Calculated properties

1. NbCoPd in Imm2: WC lowest optical-branch frequency at the BZ center (negative for an imaginary mode) 144.3 1/cm
2. YRhAgZn in F-43m: OFR2 formation energy per atom -0.3 eV per atom
3. V2NbSb in Ama2: HSE06 (remark: doubtful: it includes the strain energy of another functional's geometry) formation energy per atom -0.3 eV per atom
4. lutetium orthoarsenate in I41/amd, at 6 GPa: r²SCAN (remark: without LO-TO splitting) highest Γ-point phonon frequency 931 1/cm; vs experiment: LuAsO4 (I41/amd) at ambient pressure: highest zone-centre phonon = 905 cm⁻¹ (polarised Raman)
5. NiRu2 in P-3m1, on the lattice of NiCu2: r²SCAN product of resistivity and electron mean free path in the ab plane 3.593 10⁻¹⁶ Ω m², ρλ product along [001] 4.510 10⁻¹⁶ Ω m²
6. wurtzite CdS in P63mc, +3% uniaxial strain along [0001], other dimensions held: DD-r2SCANH computed min. direct gap 2.400 eV; vs experiment: unstrained CdS (hexagonal, P63mc): band gap = 2.42 eV
7. NaCeS2 in R-3m: PBEsol magnetization M 0.2 Bohr magnetons per atom
8. CsRb2BiF6 in R3, +1% (0001) biaxial strain: GAM mean atomic volume 25 Å³ per atom
9. Cd5Se4Te in I4/mmm: r²SCAN mass density 6.940 g/cm3, mean nearest-neighbour (NN) spacing 2.810 Å, a-axis lattice constant 4.081 Å, cell parameter along the c axis 28.90 Å, average Cd-site bond length (6 nearest neighbors) 2.887 Å
10. CaGa3 in Pm-3m: HSE06 B0 46 GPa
11. MgY2Co2 in Immm, at 1.5 GPa: PBEsol mean density of states in a window of roughly ±0.2 eV centred on EF 0.606 states/eV per atom
12. ScMgLa2 in Pmm2: PET-OMat-S (machine-learned potential) lowest optical-branch frequency at the BZ center (negative for an imaginary mode) 50.69 1/cm